Simulation summary

Crystal & Space group & System & Functional & Remark & Result & measured \\
\hline
BaPTl & P6$_3$/mmc & - & r2SCAN with spin-orbit coupling & - & electronic band gap (r2SCAN meta-GGA, SOC included) 0.00 eV; r2SCAN topological gap 0.00 eV & - \\
KO$_3$RbSi & P2$_1$ & - & DFT (PBEsol) & - & magnetic moment 0.00 μB/atom & - \\
NaLi3Zn2I8 & P21/m & - & r2SCAN+rVV10 & - & average volume per atom 32.4 Å³ per atom & - \\
AlF$_4$Rb & Amm2 & - & hybrid DFT (HSE06) & - & theoretical E$_g$ (direct) 9.51 eV & - \\
BaCl3 & P21/m & - & DFT (r2SCAN) & - & E$_{form}$ -2.00 eV atom⁻¹ & - \\
BiTeCl & P63mc & - & r2SCAN+D4 & - & highest pure quadrupole resonance frequency of bismuth-209 1.10 MHz & - \\
CoGaLa$_2$O$_6$ & P4/m & - & r2SCAN+U & - & E$_{form}$ -2.78 eV atom⁻¹ & - \\
Na$_3$O$_4$P & P2$_1$/m & - & DFT (r2SCAN) & - & high-frequency dielectric constant 2.19; minimum optical vibrational frequency 62 cm^-1; maximum zone-center phonon frequency with LO-TO splitting 1117 cm^-1; Pekar factor 1/ε$_∞$ − 1/ε_0 0.282 & - \\
SSb$_2$Se$_2$ & P2$_1$/m & - & DFT (r2SCAN) & - & E$_{form}$ -0.29 eV atom⁻¹ & - \\
TiNb3 & Cmcm & - & DFT (r2SCAN) & - & E$_{form}$ 0.03 eV atom⁻¹ & - \\
Ca$_2$InTl$_3$ & P$\bar{3}$m1 & - & DFT (r2SCAN) & - & width of the photon-energy interval showing hyperbolic behaviour 0.00 eV; CIE 1976 a,b chroma 5; CIE 1976 lightness (L*) 85; CIELAB a* 1; b* 4; plasma energy (minimum over polarisation directions) 5.91 eV & - \\
Be$_4$O$_7$W & F$\bar{4}$3m & temperature: 300 & self-consistent phonons (a learned potential corrected by r2SCAN, on DFT's structure as the potential relaxed it when warm) & - & static frequency of the softest supercell mode at 300 K from SCPH with an r2SCAN-corrected MLIP 102 cm^-1; static frequency of the softest cell-doubling mode at 300 K (SCPH, r2SCAN-corrected potential) 102 cm^-1; static frequency of the lowest Γ-point optical phonon at 300 K from SCPH with an r2SCAN-corrected potential 199 cm^-1; anharmonicity score σ^A at 300 K from SCPH using an r2SCAN-corrected MLIP 0.24; V(300 K) from SCPH with an ML potential corrected to r²SCAN 9.20 Å³ per atom; vibrational free energy at 300 K from SCPH with an r2SCAN-corrected potential 88.5 meV atom⁻¹ & - \\
tetragonal BaO2 & I4/mmm & - & DFT (PBEsol) & without LO-TO splitting & highest optical phonon frequency at Γ 916 cm^-1 & highest zone-centre phonon = 843 cm⁻¹ (powder, Raman) \\
AgClSb$_2$Se$_3$ & C2/m & - & r2SCAN+rVV10 & - & lowest zone-center optical phonon frequency 21 cm^-1; maximum zone-center phonon frequency with LO-TO splitting 225 cm^-1 & - \\
rocksalt PTh & - & - & linear response in PBEsol & - & electron-phonon interaction constant λ 0.31 & - \\
AlBaH$_6$Na & F$\bar{4}$3m & - & r2SCAN, for one domain at 0 K & - & unsigned longitudinal piezoelectric modulus d in the c direction 0.0 pC/N & - \\
CdPRb & P6$_3$/mmc & - & hybrid DFT (HSE06) & - & magnetic moment 0.00 μB/atom & - \\
CaIn$_4$Ir & Pmma & - & DFT (r2SCAN) & - & theoretical E$_g$ 0.00 eV & - \\
LiLuMgN$_2$ & P2/m & - & DFT (r2SCAN) & - & magnetic moment 0.00 μB/atom & - \\
HCl & P63/m & - & PBE+D3 & - & average volume per atom 20.4 Å³ per atom & HCl (Cmc21): volume = 19.77 Å³/atom (diffraction) \\
Au$_3$InSb$_2$ & P6$_3$/mmc & - & r2SCAN+rVV10 & - & magnetic moment 0.00 μB/atom & - \\
AgGaSeS & I212121 & - & hybrid DFT (HSE06) & - & theoretical E$_g$ (direct) 1.83 eV; crystallographic density D$_x$ 5.13 g cm⁻³; energy relative to competing phases 5 meV atom⁻¹ & AgGaSeS (alloy, I-42d): band gap = 2.33 eV (nanostructure, UV-vis absorption edge extrapolation) \\
TaTc & Pm$\bar{3}$m & - & anisotropic Eliashberg theory in PBEsol & - & critical temperature within the anisotropic Migdal–Eliashberg formalism 0.0 K & - \\
Ti$_2$W & I4/mmm & - & BEEF-vdW & - & magnetic moment 0.00 μB/atom & - \\
CaN$_6$ & C2/m & - & DFT (r2SCAN) & - & E$_{form}$ -0.15 eV atom⁻¹ & CaN6 (Fddd): formation enthalpy = 3.5 kcal/mol (298 K) \\
BaF$_6$KSc & F$\bar{4}$3m & - & DFT (r2SCAN) & - & crystallographic density D$_x$ 3.93 g cm⁻³; E$_{coh}$ 5.27 eV atom⁻¹ & - \\
ScIn2P3S12 & C2 & no spin & r2SCAN+rVV10 & - & crystallographic density D$_x$ 2.92 g cm⁻³; E$_{coh}$ 3.81 eV atom⁻¹ & - \\
Na3YF6 & Pmn21 & no spin & DFT (r2SCAN) & - & average volume per atom 13.4 Å³ per atom & - \\
YBr4O(ClO2) & Pc & - & r2SCAN, of the electrons alone & - & birefringence magnitude 0.628; refr. index 2.022 & - \\
MoNb$_2$Si$_2$ & P4/mbm & - & DFT (r2SCAN) & - & magnetic moment 0.00 μB/atom & - \\
Ga$_7$Pt$_3$ & Im$\bar{3}$m & - & DFT (r2SCAN) & - & crystallographic density D$_x$ 10.47 g cm⁻³; energy relative to competing phases 8 meV atom⁻¹; E$_{coh}$ 4.25 eV atom⁻¹; Fermi-level density of states 0.23 per eV per atom & - \\
CrB-type SiY & Cmcm & - & DFT (PBEsol) & - & bulk resistivity at room temperature 22.8 micro-ohm cm & resistivity = 51 μΩ cm (293 K) \\